First-principles data

At the r2SCAN level, Hf$_{3}$Ge$_{3}$N$_{8}$ (R$\bar{3}$m) (+1.5% biaxial strain in the (11-20) plane) shows a volume of 11.9 Å³/atom.
At the PET-OMAD-S (machine-learned potential) level, CsZn4BiAs2 (P4/mmm) (at 1 GPa) shows a volume of 23.7 Å³/atom.
According to PBEsol, FeTaO4 (I-4m2) has a volume of 12.2 Å³/atom.
At the r²SCAN+SOC level, SbGa$_{2}$Al$_{3}$As$_{6}$ (P3m1) shows a volume of 24.5 Å³/atom.
According to r2SCAN, Zn2Ga2O5 (R3m) has a volume of 10.9 Å³/atom.
According to BLYP, ZrIr$_{2}$In (I4/mmm) has a volume of 18.3 Å³/atom.
At the BEEF-vdW level, ordered Mg$_{0.5}$Zn$_{0.5}$O (P4/mmm) (-3% uniaxial strain along [110]) shows a volume of 9.9 Å³/atom.
At the PBEsol level, PdSe (P4$_{2}$/mmc) shows a volume of 21.4 Å³/atom. As measured, PdSe (P42/mbc) has a volume of 19.50 Å³/atom (153 K, diffraction).
According to r²SCAN+rVV10, B3 BeS has a volume of 14.4 Å³/atom.
At the SCAN level, ScAlN2 (P4/mmm) (+1.2% biaxial strain in the (001) plane) shows a volume of 10.2 Å³/atom.
According to Tersoff (force field), orthorhombic tridymite (SiO$_{2}$) (C222$_{1}$) has a volume of 15.7 Å³/atom. In experiments on SiO2 (C2221), the volume is 15.08 Å³/atom (diffraction).
According to N12, Ni$_{3}$Sn$_{2}$Pb (R32) has a volume of 17.2 Å³/atom.
According to HSE06, Hf$_{2}$Mo$_{2}$C$_{3}$N (Pmmm) has a volume of 11.3 Å³/atom.
At the r²SCAN+SOC level, Cd$_{4}$PbS$_{5}$ (I4/mmm) shows a volume of 21.5 Å³/atom.
At the PBEsol level, ordered Ti$_{0.5}$Zr$_{0.5}$TaGe (I4mm) shows a volume of 17.5 Å³/atom.
At the r²SCAN+D3(BJ) level, rhombohedral perovskite KNbO$_{3}$ (-2% biaxial strain in the (11-20) plane) shows a volume of 12.5 Å³/atom. Experiment gives unstrained KNbO3 (P4mm) a volume of 12.98 Å³/atom (diffraction).
According to CHGNet 0.3.0 (machine-learned potential), Pb$_{2}$TiNbO$_{6}$ (P4/mmm) (+2% biaxial strain in the (001) plane) has a volume of 13.6 Å³/atom.
According to SevenNet-l3i5+D3(BJ) (machine-learned potential), ordered BeZnTe$_{0.5}$S$_{1.5}$ (Pm) has a volume of 18.6 Å³/atom.
At the r²SCAN+rVV10 level, Ba$_{4}$CoCuAg$_{2}$N$_{2}$ (I4/mmm) shows a volume of 23.8 Å³/atom.
According to HISS+SOC, InGa$_{2}$B$_{2}$As$_{5}$ (R3m) has a volume of 19.7 Å³/atom.
At the LDA level, GaAl$_{2}$Ge (R3m) shows a volume of 18.2 Å³/atom.
According to LDA, TiMoNiAu (P4mm) has a volume of 14.2 Å³/atom.
According to PET-MAD-S 1.6 (machine-learned potential), AlNb$_{2}$Mo$_{3}$ (P2/m) has a volume of 16.2 Å³/atom.
At the BEEF-vdW level, TlAu$_{2}$Sb (R$\bar{3}$m) shows a volume of 26.8 Å³/atom.